Computed values

hexagonal molybdenum monophosphide | PET-OMAD-S (machine-learned potential) | atomic volume 14.1 Å³/atom [experiment: volume = 14.35 Å³/atom (diffraction)]
cubic TaV in Pm-3m | PW91 | atomic volume 15.9 Å³/atom
cristobalite-type boron orthophosphate in I-4, +2% biaxial strain in the (100) plane | MACE-MPA-0+D3(BJ) (machine-learned potential) | atomic volume 11.0 Å³/atom [experiment: unstrained BPO4 (I-4): volume = 10.38 Å³/atom (diffraction)]
tetragonal B2NAs in P-4m2 | PET-OMat-S (machine-learned potential) | atomic volume 9.7 Å³/atom
antifluorite dipotassium telluride | DFT-PBEsol | atomic volume 44.3 Å³/atom [experiment: volume = 45.15 Å³/atom (diffraction)]
fcc La in Fm-3m, -2% biaxial strain in the (001) plane | DFT-PBEsol | atomic volume 32.4 Å³/atom [experiment: unstrained La (Fm-3m): volume = 37.03 Å³/atom (diffraction)]
rhombohedral germanium(II) telluride, -1% uniaxial strain along [1-100] | DFT-r2SCAN | atomic volume 27.8 Å³/atom [experiment: unstrained GeTe (Fm-3m): volume = 26.81 Å³/atom (diffraction)]
γ-TiAl in P4/mmm | PET-OMat-S (machine-learned potential) | atomic volume 16.2 Å³/atom